Simulation summary

Within DFT-LDA, Pt4PdNi3Si8 in Pm (-1.6% isotropic strain within the (001) plane) is found to have a longest distance from Ni to its first shell of neighbours of 2.849 Å and a strain normal to the (001) plane of 1.734 %.
Within PET-OMAD-S (machine-learned potential), Sc2PtCdZn2 in Amm2 (strained +3.6% in shear between [100] and [010]) is found to have an energy relative to the unstrained cell of 3.407 meV/atom and a shear stress of 1.790 GPa.
KCsClI in P4/mmm was studied in DFT (PBEsol), where its density equals 3.071 g/cm³, its mean distance to the nearest neighbour equals 3.423 Å, its lattice constant a equals 5.139 Å, its lattice constant c equals 6.845 Å and its mean distance from the K site to its 6 nearest neighbours equals 3.563 Å.
Cu2CdSiSe4 in I-4 was studied in PET-MAD-S 1.6 (machine-learned potential), where its lowest optical phonon at the zone centre (negative if imaginary) equals 47.79 cm⁻¹.
Within DFT (PBE), HfWMo2N4 in P2/m (pressurized to 8 GPa) is found to have a longest distance from N to its first shell of neighbours of 2.226 Å and a change in volume of -2.327 %.
Within PET-OMat-S (machine-learned potential), Cd5Zn2S7 in R3m is found to have a formation energy of -0.67 eV/atom.
ScTaAl2 in Pmn21 (-1% isotropic strain within the (001) plane) was studied in DFT (PBEsol), where its longest distance from Ta to its first shell of neighbours equals 2.975 Å and its strain normal to the (001) plane equals 0.923 %.
zinc-blende BAs (strained +2.25% in shear between [001] and [110]) was studied in PET-OMat-S (machine-learned potential), where its energy relative to the unstrained cell equals 3.018 meV/atom and its shear stress equals 3.060 GPa.
Within rSCAN, Na3ScF2Cl4 in I4/mmm is found to have a calculated band gap of 4.86 eV.
chalcopyrite ZnGeP2 ([001] axis strained by +1.5%, remaining dimensions unchanged) was studied in r2SCAN+D3(BJ), where its mean electron effective mass equals 0.36 m_e.
rutile HfO2 in P42/mnm (+2% isotropic strain within the (001) plane) was studied in DFT (PBE), where its strain normal to the (001) plane equals -1.140 %.
Within SevenNet-l3i5 (machine-learned potential), NbRu2Ag in Fm-3m is found to have a longitudinal speed of sound in a polycrystal of 5.026 km/s, a transverse speed of sound in a polycrystal of 1.859 km/s and an elastic Debye temperature of 249.1 K.
Within PBE+D3(BJ), ZnSnO2 in P4mm (at the lattice parameters of CdSnO2) is found to have a mean distance to the nearest neighbour of 2.096 Å and a mean distance from the Zn site to its 4 nearest neighbours of 2.041 Å.
Within rev-vdW-DF2, V2WMoO8 in P-6m2 is found to have a density of 6.410 g/cm³, a mean distance to the nearest neighbour of 1.996 Å, a lattice constant a of 2.788 Å, a lattice constant c of 19.61 Å and a mean distance from the O site to its 3 nearest neighbours of 1.996 Å.
Within DFT (PBE), BaSrTa2O6 in P4/mmm is found to have a volume of 13.7 Å³/atom.
Within PBE+D3(BJ), MgAl2SnO6 in P-3m1 (-2% isotropic strain within the (0001) plane) is found to have a strain normal to the (0001) plane of 2.604 %.
HfSi3C2Ge2 in P3m1 (pressurized to 12 GPa) was studied in DFT-LDA, where its density of states within about 0.2 eV of the Fermi level equals 0.256 states/eV per atom.
Within DFT (PBE), MnNiH4 in Cmmm is found to have a density of states within about 0.2 eV of the Fermi level of 0.216 states/eV per atom, a spin polarisation near the Fermi level of -16.03 % and a largest spin moment on one atom of 3.185 μB.
Within DFT (PBEsol), Mg3Cu2O4Cl2 in I4/mmm (pressurized to 3 GPa) is found to have a density of states within about 0.4 eV of the Fermi level of 0.147 states/eV per atom.
Within DFT (PBE), ordered W0.5Mo0.5O2 in Cmmm is found to have a density of states at the Fermi level of 0.301 states/eV per atom, a shear modulus (Hill average) of 144.1 GPa and a Young's modulus (Hill average) of 367.8 GPa.
Within r2SCAN meta-GGA, Pt3Cd7 in Im-3m is found to have a density of 10.71 g/cm³, a mean distance to the nearest neighbour of 2.777 Å, a lattice constant a of 9.476 Å and a mean distance from the Cd site to its first shell of neighbours of 2.870 Å.
Within PET-OMat-S (machine-learned potential), TaO2 in I41/a is found to have a volume of 12.0 Å³/atom.
Within MEAM (force field), CoNi3 in R-3m is found to have a shear modulus (Hill average) of 92.94 GPa, a Young's modulus (Hill average) of 242.0 GPa, an elastic constant C11 of 343.6 GPa, an elastic constant C12 of 136.4 GPa, an elastic constant C13 of 127.5 GPa and an elastic constant C33 of 364.5 GPa.
Within PET-OMat-S+D3(BJ) (machine-learned potential), ordered MoS1.5Se0.5 in P21/m (+2.4% isotropic strain within the (001) plane) is found to have an energy relative to the unstrained cell of 15.28 meV/atom and a mean in-plane stress, positive in tension of 5.530 GPa.
Within DFT (PBE), ZrSiO4 in P-4m2 is found to have a volume of 10.5 Å³/atom. In experiments on ZrSiO4 (I41/amd), the volume is 10.93 Å³/atom (diffraction).
Within PW91, BaSrHf2O6 in Fm-3m (remark: doubtful: the cell's symmetry or starting geometry may have kept it from a lower structure) is found to have a hole mass (harmonic mean over directions) of 1.245 m_e.
Within HSE06 hybrid DFT, cubic BaTiO3 in Pm-3m (biaxially strained by +2.4% in the (001) plane, cell otherwise fixed) is found to have a calculated smallest direct gap of 3.032 eV. Experiment gives unstrained BaTiO3 (Pm-3m) a band gap of 3.41 eV (thermal gap from high-temperature equilibrium conductivity (above 600 C), conductivity minimum vs PO2).
ZnS in P63mc (started as P63mc (form 1)) was studied in DFT (PBEsol), where its volume equals 19.2 Å³/atom. Measurements on it find a volume of 19.78 Å³/atom (16-layer polytype, diffraction).
Within DFT (PBEsol), 10H-SiC in P3m1 is found to have a mean electron effective mass of 0.48 m_e. Experiment gives SiC (α, wurtzite, P63mc) an electron mass of 0.6 m_e.
Within DFT (PBE), Sn5Si9 in R3m (at the lattice parameters of Ge5Si9) is found to have a density of states within about 0.4 eV of the Fermi level of 0.112 states/eV per atom.
KFeS2O8 in C2/m was studied in PBE+U, where its largest spin moment on one atom equals 4.360 μB.
Within WC, a freestanding sheet of CuTe2Cl (isotropic in-plane strain of +1.2%) is found to have an electron affinity of 4.13 eV.